Computed values

compound & space group & system & method & volume [A^3/atom] & experimental value \\
\hline
monoclinic ordered GaSe$_{0.75}$S$_{0.25}$ & Cm, no. 8 & Cm atomic arrangement with 44% mixed pairs & HSE06+D3 & 24.3 & - \\
rhombohedral BaCuZn$_{2}$ & R3m, no. 160 & - & MACE-MPA-0 (machine-learned potential) & 24.3 & - \\
UH2O4 & Cmce & - & r²SCAN+D3(BJ) & 10.6 & UH2O4 (Pbca): volume 12.59 Å³/atom (diffraction) \\
rhombohedral In$_{6}$GaP$_{7}$ & R3, no. 146 & - & DFT (LDA) & 24.0 & - \\
tetragonal La$_{2}$RhPt$_{3}$Sn$_{4}$ & P$\bar{4}$m2, no. 115 & under 6 GPa & DFT-r2SCAN & 21.5 & - \\
Mn5Ni & P-62m & - & PET-OMat-S (machine-learned potential) & 10.7 & - \\
Pb8SiC7 & P3m1 & at 2 GPa & rev-vdW-DF2 & 18.9 & - \\
tetragonal Sr$_{2}$IrPt$_{3}$In$_{4}$ & P$\bar{4}$m2, no. 115 & under 3 GPa & DFT-PBEsol & 21.7 & - \\
tetragonal ordered Ta$_{0.5}$Nb$_{0.5}$Mo$_{4}$ & P4/m, no. 83 & under biaxial strain of +0.5% in the (100) plane & CHGNet 0.3.0 (machine-learned potential) & 16.3 & - \\
rhombohedral In$_{3}$Al$_{2}$P$_{2}$Sb$_{3}$ & R3m, no. 160 & uniaxially strained by -1.2% along [1$\bar{1}$00] & SOGGA & 28.2 & - \\
A15 Cr$_{3}$Ge & - & - & DFT-PBEsol & 11.7 & - \\
trigonal Sn$_{5}$SiGe$_{6}$ & P3m1, no. 156 & under biaxial strain of -3% in the (0001) plane & AM05 & 26.4 & - \\
HfNbS2Te2 & P3m1 & - & rVV10 & 25.2 & - \\
rhombohedral C$_{3}$H$_{12}$GaN & R3m, no. 160 & under 4 GPa & rVV10 & 7.6 & C3H12GaN (R3m) at ambient pressure: volume 9.78 Å³/atom (150 K, diffraction) \\
tetragonal Pb$_{4}$SnS$_{3}$Se$_{2}$ & I4/mmm, no. 139 & under biaxial strain of +2.4% in the (110) plane & MACE-MPA-0 (machine-learned potential) & 29.2 & - \\
hexagonal palladium silicide & - & under biaxial strain of -2% in the (11$\bar{2}$0) plane & DFT-PBEsol & 13.7 & unstrained Pd2Si (P-62m): volume 13.94 Å³/atom (diffraction) \\
triclinic CdGePAs & P1, no. 1 & - & DFT-r2SCAN & 23.8 & - \\
triclinic AlGaP$_{2}$Te$_{4}$Se$_{4}$ & P1, no. 1 & uniaxially strained by +0.5% along [100] & DFT-PBEsol & 28.3 & - \\
VNi2Ge & P21/m & - & SevenNet-l3i5 (machine-learned potential) & 12.3 & - \\
tetragonal sodium niobate (NaNbO$_{3}$) & P4mm, no. 99 & - & SevenNet-l3i5 (machine-learned potential) & 13.1 & NaNbO3 (Pbcm): volume 11.88 Å³/atom (diffraction) \\
triclinic C$_{18}$H$_{16}$Cl$_{2}$N$_{4}$O$_{2}$S$_{2}$ & P$\bar{1}$, no. 2 & - & rVV10 & 10.5 & volume 11.07 Å³/atom (300 K, diffraction) \\
trigonal Sc$_{6}$C & P$\bar{3}$1m, no. 162 & - & MS0 & 22.6 & - \\
AuLa3N3 & P4/mmm & +2.25% [100] uniaxial strain & r²SCAN+SOC & 18.6 & - \\
rhombohedral Pd$_{6}$In & R$\bar{3}$, no. 148 & - & DFT-HSE06 & 15.7 & - \\